GGA-PBE gives Heusler Fe$_2$MnSi an enthalpy of formation of -0.34 eV atom⁻¹.

PBE0 gives cubic LiCu$_3$TiS$_4$ (No. 215) an enthalpy of formation of -1.00 eV atom⁻¹.

revTPSS predicts that KZn₄(BO₃)₃ (P2/c) has an enthalpy of formation of -1.89 eV atom⁻¹.

rev-vdW-DF2 gives hexagonal Sc$_5$Ga$_3$ (No. 193) an enthalpy of formation of -0.54 eV atom⁻¹. When Sc5Ga3 (P63/mcm) is measured, the formation enthalpy is -475.2 kJ/mol (powder, 298 K, direct synthesis calorimetry).

PBE+D3 gives Pb2O3 (P21/c) an enthalpy of formation of -1.01 eV atom⁻¹. In experiments on it, the formation enthalpy is -491.7 kJ/mol (298 K).

revPBE gives C15 ErPt$_2$ an enthalpy of formation of -1.09 eV atom⁻¹. In the lab, ErPt2 (Fd-3m) shows a formation enthalpy of -323.3 kJ/mol, or -1.117 eV/atom (powder, direct synthesis calorimetry).

RPBE gives tetragonal TbB$_4$ (No. 127) an enthalpy of formation of -0.58 eV atom⁻¹.

GGA-PBE gives Cr5B3 (I4/mcm) an enthalpy of formation of -0.42 eV atom⁻¹. In the lab, it shows a formation enthalpy of -248.9 kJ/mol (tetragonal, 298 K).